{"compound": "wurtzite gallium(III) phosphide", "space_group": "P6_3mc, no. 186", "system": "ε_[11-20] = +1.6%, uniaxial", "method": "GGA-PBEsol", "hole effective mass (harmonic mean over directions) [m0]": 0.254, "E_strain [meV/atom]": 2.054, "axial stress under uniaxial loading (tensile positive) [GPa]": 2.169, "observed": "unstrained GaP (F-43m): hole mass 0.6 m_e (single value)"}
{"compound": "NbTaAg2O6", "space_group": "R3, no. 146", "method": "PBE0@PBE", "calculated E_gap [eV]": 4.71}
{"compound": "gallium(II) selenide", "system": "2D sheet, constrained to the GaS lattice", "method": "r²SCAN", "calculated E_gap [eV]": 2.63}
{"compound": "NbSSe", "space_group": "P-6m2, no. 187", "method": "GGA-PBEsol", "density of states within about 0.2 eV of the Fermi energy [states/eV per atom]": 0.895}
{"compound": "Mg5CdS3Te3", "space_group": "P3m1, no. 156", "method": "PET-OMAD-S (machine-learned potential)", "remark": "without LO-TO splitting", "highest phonon wavenumber at q = 0 (without LO–TO splitting) [cm⁻¹]": 366}
{"compound": "GeSi2O6", "space_group": "C222, no. 21", "method": "PET-MAD-S 1.6 (machine-learned potential)", "atomic volume [Å³/atom]": 14.5}
{"compound": "PtVSi", "space_group": "F-43m, no. 216", "method": "GGA-PBEsol", "ΔE_f [eV atom⁻¹]": -0.47}
{"compound": "Ti2PbBaS6", "space_group": "P4/mmm, no. 123", "method": "PW91", "remark": "doubtful: it includes the strain energy of another functional's geometry", "ΔE_f [eV atom⁻¹]": -1.35}
{"compound": "beta-CoAl", "method": "optB86b-vdW", "bulk elastic modulus [GPa]": 187, "observed": "bulk modulus 162 GPa (CsCl type)"}
{"compound": "ZrY2O5", "space_group": "C2/c, no. 15", "system": "+0.75% equibiaxial strain in (001)", "method": "GGA-PBE", "E_strain [meV/atom]": 1.268, "mean in-plane stress (negative in compression) [GPa]": 1.853}
{"compound": "Mg2CoZnO4", "space_group": "P4mm", "system": "on the lattice of Mg2CdZnO4", "method": "GGA-PBEsol", "magnetic moment per atom [Bohr magnetons per atom]": 0.38}
{"compound": "spinel cadmium indate", "space_group": "Fd-3m, no. 227", "method": "LAK", "remark": "doubtful: it includes the strain energy of another functional's geometry", "ΔE_f [eV atom⁻¹]": -1.87}
{"compound": "W8Ni3Co", "space_group": "Pm-3m, no. 221", "method": "r²SCAN", "magnetic moment per atom [Bohr magnetons per atom]": 0.24}
{"compound": "PZT 50/50", "space_group": "R3m, no. 160", "method": "GGA-PBE", "energy relative to the Pmm2 phase [meV/atom]": 5.22}
{"compound": "SnGe5", "space_group": "I-4m2, no. 119", "method": "LDA", "density of states within about 0.2 eV of the Fermi energy [states/eV per atom]": 0.023}
{"compound": "full-Heusler MnCo2Si", "method": "r²SCAN", "atomic volume [Å³/atom]": 11.0, "observed": "volume 11.09 Å³/atom (diffraction)"}
{"compound": "GaIn2Sb3", "space_group": "Imm2, no. 44", "system": "+3.6% strain along [100], no Poisson relaxation", "method": "GGA-PBEsol", "remark": "doubtful", "E_strain [meV/atom]": 9.465}
{"compound": "SnSi5C6", "space_group": "P3m1, no. 156", "system": "ε_[0001] = +2.4%, uniaxial", "method": "GGA-PBE", "m_e* [m0]": 0.45}
{"compound": "In7As3PSb3", "space_group": "P1, no. 1", "method": "PET-OMat-S+D3(BJ) (machine-learned potential)", "ΔE_f [eV atom⁻¹]": -0.10}
{"compound": "Mg2Cd2S3Te", "space_group": "P3m1, no. 156", "method": "PBE+D3(BJ)", "calculated E_gap [eV]": 0.39}
{"compound": "Ta3VSi4", "space_group": "Pmmm, no. 47", "method": "PET-OMat-S (machine-learned potential)", "bulk elastic modulus [GPa]": 168}
{"compound": "NiAs-type molybdenum mononitride", "system": "+1.5% equibiaxial strain in (0001)", "method": "PBE+rVV10L", "atomic volume [Å³/atom]": 10.2, "observed": "unstrained MoN (P63mc): volume 10.01 Å³/atom (diffraction)"}
{"compound": "ZrZnLi2H8", "space_group": "P-1, no. 2", "system": "under an applied pressure of 5 GPa", "method": "PBE0", "calculated E_gap [eV]": 3.47}
{"compound": "V2NiNa2F14", "space_group": "C2/m, no. 12", "method": "r²SCAN", "magnetic moment per atom [Bohr magnetons per atom]": 0.11}